ilmenite-type TiCoO3 by revPBE+D3 (remark: D3 may have made this false; without LO-TO splitting) => maximum zone-center phonon frequency (no LO-TO splitting) 648 1/cm; vs measured: highest zone-centre phonon 693 cm⁻¹ (ilmenite, single crystal, 300 K, polarized Raman scattering)
corundum-type Ti2O3 (R-3c) by PBE+D3 => volume per atom 10.3 A^3/atom; vs measured: volume 10.44 Å³/atom (diffraction)
Hg3AsS4Cl (P6_3mc, #186), with r2SCAN cell and atomic positions by B3LYP (remark: it relaxed far from the starting structure) => calculated E_g^dir 3.08 eV
Pb7O7BBr3 (C2/c, #15) by r2SCAN+D4 => volume per atom 21.4 A^3/atom; vs measured: volume 21.17 Å³/atom (293 K, diffraction)
Be4B (P4/nmm) by AM05 => elastic modulus C33 309 GPa, elastic modulus C44 176 GPa, elastic modulus C66 108 GPa
Er2Ba3P4S16 (Pbcn, #60) by revPBE => volume per atom 27.1 A^3/atom; vs measured: volume 24.56 Å³/atom (293 K, diffraction)
fluorite-type BaF2 by vdW-DF3-opt2 => elastic modulus C33 92.8 GPa, elastic modulus C44 25.1 GPa, elastic modulus C66 25.1 GPa; vs measured: C44 25.3 GPa (frankdicksonite, single crystal, 298 K)
rocksalt CsF by MS2 => ΔH_f -2.63 eV per atom; vs measured: formation enthalpy -565.3 kJ/mol (NaCl type, 298 K)
FeOCl (Pmmn, #59) by r²SCAN => cohesive energy (E_c) 4.36 eV per atom
marcasite-type RuAs2 (Pnnm, #58) by HSEsol => calculated E_g^dir 1.59 eV
EuCdGeS4 (Ama2), on the r2SCAN structure by CAM-B3LYP => calculated band gap E_g 5.17 eV; vs measured: band gap 2.5 eV (orthorhombic)
Na (Im-3m) by PBE+D3 => volume per atom 34.0 A^3/atom; vs measured: volume 37.98 Å³/atom (78 K, diffraction)
Pd3Gd (Pm-3m, #221) by PBEsol (remark: in its own antiferromagnetic order) => total magnetic moment per atom 0.00 μ_B/atom; vs measured: saturation moment per atom 1.75 μB (cubic AuCu3 type, 1.8 K, isothermal magnetisation)
TiAl3-type Pd3Ta by vdW-DF-cx => volume per atom 15.0 A^3/atom; vs measured: volume 15.01 Å³/atom (diffraction)
Na2B8O13 (P21/c) by rVV10 => volume per atom 10.5 A^3/atom; vs measured: volume 10.70 Å³/atom (diffraction)
zincospiroffite (Zn2Te3O8) by r²SCAN (remark: of the electrons alone, at long wavelengths) => RI 2.02, refractive index anisotropy (Δn) 0.251
FeBr2 (P-3m1, #164) by OFR2 => volume per atom 25.0 A^3/atom; vs measured: volume 25.63 Å³/atom (293 K, diffraction)
CuFeSe2 (P-42m) by optB88-vdW => volume per atom 20.9 A^3/atom; vs measured: CuFeSe2 (P-42c): volume 21.12 Å³/atom (diffraction)
tetragonal BiOI by revPBE (remark: it relaxed far from the starting structure) => volume per atom 33.9 A^3/atom; vs measured: volume 24.16 Å³/atom (diffraction)
CsSbS2 (P2_1/c, #14) by revPBE => ΔH_f -0.72 eV per atom
shandite Sn2Co3S2 by vdW-DF3-opt2 => cell parameter a 5.348 Å, unit-cell parameter c 13.060 Å; vs measured: a = 5.375 Å (shandite, X-ray diffraction)
PdH (Fm-3m, #225) by r²SCAN => cohesive energy (E_c) 3.27 eV per atom; vs measured: cohesive energy 3.29 eV per atom
Cs2W3O9(TeO3) (P63) by r2SCAN+D4 => low-frequency dielectric constant 21.1
InSb by PBE => ΔH_f -0.12 eV per atom; vs measured: formation enthalpy -7.44 kcal/mol (298 K)
olivine-type ZnTm2S4, with r2SCAN cell and atomic positions by HSE06 (remark: 4f levels left out) => calculated E_g^dir 3.37 eV; vs measured: band gap 3.6 eV (olivine type)
C15 ZrV2 (Fd-3m) by LDA => ΔH_f 0.05 eV per atom
AgVO8I2 (Pccn, #56) by HSE06, corrected for spin-orbit coupling => ΔH_f -0.78 eV per atom
RbSb (P2_12_12_1, #19) by PBE+D3 => cell parameter a 7.206 Å, lattice parameter b 7.251 Å, unit-cell parameter c 12.750 Å; vs measured: a = 7.315, b = 7.197, c = 12.815 Å (on the paper's own axes)
skutterudite CoP3 by optB86b-vdW => ΔH_f -0.55 eV per atom; vs measured: formation enthalpy -65 kcal/mol (298 K)
EuLi2GeS4 (I-42m, #121) by vdW-DF2 => spin contribution to the Eu magnetic moment 6.81 μ_B
CrOCl (Pmmn, #59) by r2SCAN+D4 => volume per atom 15.8 A^3/atom
AlI3 (P2_1/c, #14) by vdW-DF-cx => cell parameter a 9.542 Å, lattice parameter b 6.001 Å, unit-cell parameter c 11.837 Å, β 107.91 °